Q: What does GGA-PBEsol give for SrRhSn (P4/nmm)?
A: The bulk modulus B_0 is 52 GPa.

Task: estimate the Stillinger-Weber (force field) result for CdHgZnTe3 (P3m1).
Answer: bulk modulus B_0 47 GPa

Q: What does GGA-PBEsol give for LaZnN (P4_2/mmc)?
A: The E_form is -0.59 eV per atom.

Task: estimate the GGA-PBEsol result for RbLiMoO4 (I-4).
Answer: E_form -2.18 eV per atom

Task: estimate the DFT-LDA result for LaGa3Al (I4mm).
Answer: V/N 19.7 Å3/atom

Task: estimate the HSE12s result for LaAgMgCd4 (P4/mmm).
Answer: average DOS within approximately ±0.2 eV of the Fermi level 0.663 states/eV per atom, Hill-averaged shear modulus G_H 16.74 GPa, polycrystalline Young's modulus (Hill) 44.82 GPa, elastic tensor component C11 73.03 GPa, elastic tensor component C12 24.68 GPa and elastic tensor component C13 39.23 GPa

Task: estimate the GGA-PBEsol result for Ti3Ir2Ga3 (P-62m) (remark: without LO-TO splitting).
Answer: highest-frequency Γ mode without LO–TO splitting 313 cm^-1

Task: estimate the PET-OMAD-S (machine-learned potential) result for ordered In2S2.5Te0.5 (C2/m).
Answer: bulk modulus B_0 45 GPa

Q: What does AM05 give for CaIrSn (P4/nmm) (at 4.5 GPa)?
A: The average DOS within approximately ±0.2 eV of the Fermi level is 0.465 states/eV per atom.

Q: What does PET-OMat-S (machine-learned potential) give for BaAg2GeSSe3 (P1) (-2% uniaxial strain along [100]) (remark: without LO-TO splitting)?
A: The highest-frequency Γ mode without LO–TO splitting is 350 cm^-1.

Q: What does rSCAN give for Cs2NaCdF6 (Fm-3m) (+3.6% biaxial strain in the (001) plane, other dimensions held)?
A: The average DOS within approximately ±0.2 eV of the Fermi level is 0.894 states/eV per atom.

Q: What does SCAN give for TiPdAu (I4mm) (-1% biaxial strain in the (110) plane)?
A: The V/N is 15.5 Å3/atom.

Q: What does r2SCAN+SOC give for La2Rh (Pnnm)?
A: The E_form is -0.59 eV per atom.

Q: What does r2SCAN meta-GGA give for ordered GaP0.5As0.5 (P3m1) (-0.5% biaxial strain in the (0001) plane)?
A: The strain energy E_s is 0.770 meV per atom and the mean biaxial stress (tension positive) is -0.987 GPa.

Task: estimate the MACE-MPA-0+D3(BJ) (machine-learned potential) result for Ga2S2Se (Imm2).
Answer: E_form -0.71 eV per atom

Q: What does r2SCAN+D3(BJ) give for TiMoS3Te (P3m1) (at 4 GPa)?
A: The V/N is 18.6 Å3/atom.

Task: estimate the HSE06 hybrid DFT result for CaSbNO2 (Ima2).
Answer: calculated E_g (direct) 2.155 eV and hole conductivity effective mass (directional harmonic mean) 1.459 m_e

Q: What does DSH give for ScGaAl2N4 (Pm)?
A: The calculated E_g (direct) is 4.806 eV.

Q: What does r2SCAN meta-GGA give for Y2Cu3In (Cm)?
A: The ρ is 6.865 g/cm^3, the mean nearest-neighbour distance is 2.647 Å, the unit-cell edge length a is 9.746 Å, the b-axis length is 4.379 Å, the cell length c is 6.976 Å and the conventional unit-cell parameter β is 128.3 deg.

Q: What does r2SCAN meta-GGA give for PtCuAg2 (P4mm)?
A: The V/N is 15.3 Å3/atom.

Q: What does PET-OMAD-S (machine-learned potential) give for Sc3YAl2N6 (P-3m1)?
A: The Hill-averaged shear modulus G_H is 127.3 GPa, the polycrystalline Young's modulus (Hill) is 315.9 GPa, the elastic tensor component C11 is 377.3 GPa, the elastic tensor component C12 is 126.6 GPa, the elastic tensor component C13 is 97.62 GPa and the elastic tensor component C33 is 432.2 GPa.

Task: estimate the HSE06 hybrid DFT result for CoNiCu8 (P2/m).
Answer: calculated band gap 0.00 eV

Q: What does r2SCAN meta-GGA give for CoPdNi4 (Cmmm) (+2.25% biaxial strain in the (001) plane, other dimensions held)?
A: The magnetic moment is 0.90 μB per atom.

Q: What does r2SCAN+rVV10 give for Y4LaAl5 (P4/mmm)?
A: The average DOS within approximately ±0.2 eV of the Fermi level is 0.347 states/eV per atom.

Q: What does HSE06 hybrid DFT give for Na2CdPbS2Se2 (Fmm2)?
A: The calculated E_g (direct) is 1.303 eV.

Q: What does GGA-PBEsol give for NaAlHfO4 (I-4)?
A: The E_form is -2.84 eV per atom.

Q: What does HSE06+D3(BJ) give for epsilon-InSe?
A: The calculated band gap is 1.17 eV.
Measurements on it find a band gap of 1.31 eV (4 K, near-band-edge photoluminescence peak).

Q: What does DFT-LDA give for Na2ZnSiS4 (I-4)?
A: The E_form is -1.07 eV per atom.

Q: What does r2SCAN meta-GGA give for SrLaPSe (R3m) (+1.6% biaxial strain in the (0001) plane)?
A: The lowest zone-center optical phonon frequency (negative if imaginary) is 91.50 cm^-1, the ⟨ε_∞⟩ is 7.208 and the direction-averaged n(0) is 2.685.

Q: What does optB88-vdW give for MgIrP (P-6m2) (remark: doubtful)?
A: The ⟨v_F⟩ is 5.772 10⁵ m/s.

Q: What does GGA-PBEsol give for Mo2Ru3Ni (P3m1) (+0.75% shear strain between [11-20] and [1-100]) (remark: without LO-TO splitting)?
A: The highest-frequency Γ mode without LO–TO splitting is 257 cm^-1.

Task: estimate the AM05 result for PdNiGeSi (Pmc21).
Answer: average DOS within approximately ±0.2 eV of the Fermi level 0.278 states/eV per atom